Simulation summary

At the HSE06 level, Ba2GeO4 in I4/mmm shows a theoretical smallest direct gap of 4.623 eV.
According to PBEsol+D3(BJ), In2Ga2NSb3 in P3m1, No. 156 (+3.6% shear deformation between [11-20] and [0001]) has an electronic DOS in a window of about ±0.2 eV centered on the Fermi energy of 0.188 states/eV per atom.
According to HSE06, Sc2InGaO6 in P-3m1, No. 164 (at a pressure of 3 GPa) has a length of lattice vector a of 3.346 Å, a unit-cell parameter c of 12.30 Å, a ρ of 5.155 g cm⁻³, an average nearest-neighbor distance of 2.049 Å, a minimum first-shell coordination distance d_min of O of 1.932 Å and a d_max from O to its first coordination shell of 2.196 Å.
Experimentally, Cu2O (Pn-3m) has a volume of 12.97 Å³/atom (diffraction). At the GGA-PBEsol level, Cu2O in Pn-3m shows a volume of 13 Å³ per atom.